## tetragonal HfTi5Fe4Cu2 in #139
r2SCAN results
enthalpy of formation: -0.14 eV/atom

## Sr2IrO4 in I4/mmm
LDA results
cell volume per atom: 13.3 A^3/atom
experimental value: Sr2IrO4 (I41/acd): volume = 13.89 Å³/atom (diffraction)

## C4H8N2O2Te in P-1
HSE06+D3 results
cell volume per atom: 10.5 A^3/atom

## K2CdGeSe3S in Cmc21
Hartree-Fock results
calculated energy band gap: 9.12 eV

## anatase TiO2 in I41/amd
HSE06 results
remark: doubtful: two programs disagree under PBEsol
R at 589 nm: 15.02 %
k at 193 nm: 1.113

## Cd4Zn2S3Te3 in Cm, -0.5% biaxial strain in the (001) plane
HLE16 results
calculated energy band gap: 1.25 eV

## trigonal AgCuF6 in #149, shear strain of +3.6% between the [1-100] and [0001] directions
PBEsol results
ΔE vs. the undeformed cell: 2.229 meV/atom
tangential stress: 1.633 GPa

## HgIrLi2 in I4/mmm
AM05 results
enthalpy of formation: -0.05 eV/atom

## rhombohedral RaSiCl6 in #148
HSE06 results
crystallographic density Dx: 3.755 g/cm3
⟨dNN⟩: 2.349 Å
a-axis length: 9.376 Å
c lattice constant: 8.134 Å
mean Si-site bond distance (CN = 6): 2.212 Å

## triclinic Ga2Si4O11 in #2
HSE06+D3 results
cell volume per atom: 13.7 A^3/atom

## trigonal Al4NP2As in #156
GFN1-xTB (tight binding) results
elastic stiffness coefficient c44: 24.20 GPa
Poisson's ratio νH in the Hill approximation: 0.315
empirically predicted hardness HV: 4.531 GPa
polycrystalline longitudinal elastic wave velocity vl: 6.312 km/s
vt (polycrystal): 3.279 km/s
Debye temperature from elastic wave velocities: 407.7 K

## hexagonal Hf4SnC3 in #194
TASK results
R at 589 nm: 50.97 %
index of refraction n for 589 nm light: 3.041
k at 589 nm: 2.912
index of refraction n for 193 nm light: 1.865
k at 193 nm: 1.953

## hexagonal ScV2B6 in #194
PET-OMat-S (machine-learned potential) results
bulk modulus B: 242 GPa

## tetragonal BaCu2FeS4 in #121
r2SCAN results
crystallographic density Dx: 4.441 g/cm3
⟨dNN⟩: 2.392 Å
a-axis length: 6.321 Å
c lattice constant: 8.393 Å
mean Fe-site bond distance (CN = 4): 2.258 Å

## tetragonal Eu4Sb2O in #139, +2.4% biaxial strain in (001), no Poisson relaxation
r2SCAN results
spin polarisation in the vicinity of the Fermi level: 98.96 %
largest on-site spin moment: 6.583 μB

## monoclinic Sc5InN6 in #10
PBEsol results
me*: 0.25 m0

## orthorhombic Au6InSn in #65, shear strain of +2.25% between the [100] and [010] directions
rSCAN results
R at 589 nm: 73.95 %
index of refraction n for 589 nm light: 1.720
k at 589 nm: 4.360
index of refraction n for 193 nm light: 1.185
k at 193 nm: 1.755

## rhombohedral CBrAs in #160, (0001)-plane biaxial strain: -1.5%
r2SCANh results
calculated Eg (direct): 3.967 eV

## monoclinic ruthenium tetroxide in #15
rev-vdW-DF2 results
remark: doubtful
orientationally averaged effective hole mass (harmonic average): 4.449 m0

## orthorhombic Co5Al6 in #71
r2SCAN results
longest Al–neighbour distance in the first coordination sphere: 2.932 Å

## monoclinic Cu6Si2O7 in #12
r2SCAN+rVV10 results
calculated Eg (direct): 0.427 eV

## CaRhO6Br in P312, +1.2% biaxial strain in the (0001) plane
r2SCAN results
calculated energy band gap: 0.77 eV

## rhombohedral C3H12GaN in #160, at 2 GPa
DD-r2SCANH results
calculated Eg (direct): 8.936 eV

## tetragonal Sc5SiTe4 in #87
HSE06 results
calculated energy band gap: 0.00 eV